Calculated properties

## Al2Fe3Ti in P4/mmm
PET-OMat-S (machine-learned potential) results
volume: 12 Å³/atom

## Cd3SSe3Zn in Amm2
PBEsol results
volume: 26 Å³/atom

## Cu2PrSn2 in P4/nmm
r²SCAN results
volume: 21 Å³/atom

## Ge4NbNi4W3 in Pm
PBEsol results
volume: 13 Å³/atom

## HfTa2Nb2 in R-3m
PBEsol results
volume: 18 Å³/atom

## Br2Cl4Rb2Zr in I4/m
r²SCAN results
volume: 32 Å³/atom

## Ba2IrO4 in I4/mmm
SevenNet-0 (machine-learned potential) results
volume: 16 Å³/atom

## FePdSb4 in P21/c
PET-OMat-S (machine-learned potential) results
volume: 22 Å³/atom

## CdSe in P42/mnm
PBEsol results
volume: 30 Å³/atom
experimental value: CdSe (P63mc): volume = 28.05 Å³/atom (diffraction)

## Cu2Te in Cmcm
r2SCAN+D3(BJ) results
volume: 19 Å³/atom

## Pb4SnSe2Te3 in Imm2
PET-OMAD-S (machine-learned potential) results
volume: 31 Å³/atom

## PdPtCu2O4 in P2/m
PBEsol results
volume: 11 Å³/atom

## In3Se4 in Fd-3m
rMS-RPBEl results
volume: 29 Å³/atom

## CrMoW in P4/nmm
MACE-MPA-0 (machine-learned potential) results
volume: 15 Å³/atom

## Pt2SnY2 in P4/mbm
PBEsol results
volume: 21 Å³/atom

## Hf5NbB4 in P4/m
HSE06 results
volume: 14 Å³/atom

## SnPt2STe5 in Cm
rVV10 results
volume: 27 Å³/atom

## HgS2Sn in R-3m
PET-OMAD-S (machine-learned potential) results
volume: 25 Å³/atom

## B2CY in Pbam
PBEsol results
volume: 11 Å³/atom

## Mg4O16TeW3 in C2
r²SCAN results
volume: 11 Å³/atom

## HfTiNi2Si2 in Cm
SevenNet-l3i5 (machine-learned potential) results
volume: 15 Å³/atom

## Zr3RuLi2 in P4/mmm
r²SCAN results
volume: 18 Å³/atom

## LiO2 in Pbca
SevenNet-0 (machine-learned potential) results
volume: 10 Å³/atom
experimental value: LiO2 (Fm-3m): volume = 8.59 Å³/atom (diffraction)

## BiCu4Ge2Hf4Sb3Si2 in Fmm2
PET-OMat-S (machine-learned potential) results
volume: 19 Å³/atom